Computed values

Sc6MgCdC2 (Fm-3m) by DFT (PBEsol) -> ρ 3.806 g cm⁻³, mean nearest-neighbour distance 2.461 angstrom, cell parameter a 9.091 angstrom, average bond length from Cd to its 12 closest atoms 3.214 angstrom, average bond length from Mg to its 12 closest atoms 3.214 angstrom
Al₂PCl (Pmn2₁), atomically thin sheet, thickness of 2 layers by RPBE+D3 -> electron affinity (EA) 5.29 eV
In₆Te₅S, atomically thin sheet by HSE06 hybrid DFT -> calculated energy gap 2.07 eV
thorite (ThSiO₄) by r2SCAN meta-GGA -> ρ 6.653 g cm⁻³, mean nearest-neighbour distance 1.760 angstrom, cell parameter a 7.151 angstrom, unit cell dimension c 6.328 angstrom, average bond length from Si to its 4 closest atoms 1.637 angstrom [experiment: density 6.7 g/cm³ (tetragonal, 298 K), a = 7.143, c = 6.327 Å (thorite (zircon type), 298 K, X-ray diffraction)]
PtNiCu₂Al₄ (Pmm2) by revPBE -> calculated energy gap 0.00 eV
SnSe₂O₆ (P2₁/c) by SevenNet-0 (machine-learned potential) -> atomic volume 16.1 Å³/atom
Zr4AuP (P4/mcc), (101) surface, 4.1 Å film by DFT (PBEsol) -> specific surface energy 1.75 J/m2
NaH (Fm-3m) by DFT (PBEsol) -> longitudinal wave speed c_L in a polycrystal 5.949 km s⁻¹, transverse acoustic velocity v_T in polycrystalline form 3.751 km s⁻¹, θ_D^el 513.1 K
ordered Hg₀.₅Zn₀.₅S (P3m1), Ga_Hg defect, substituted fraction x = 1/9 by DFT (PBEsol) -> calculated largest E_g near the Fermi energy 0.494 eV, calculated HOMO-LUMO gap 0.000 eV
cubic GaN by PET-OMAD-S (machine-learned potential) -> atomic volume 11.4 Å³/atom [experiment: GaN (P63mc): volume 11.52 Å³/atom (diffraction)]
(001) Ta₄InTe₄Se₄ surface (F-43m), 5.5 Å slab by PET-OMAD-S (machine-learned potential) -> specific surface energy 0.38 J/m2
YScSi3N4O3 (Cmm2) by DFT (PBEsol) -> average bond length from Sc to its 9 closest atoms 2.455 angstrom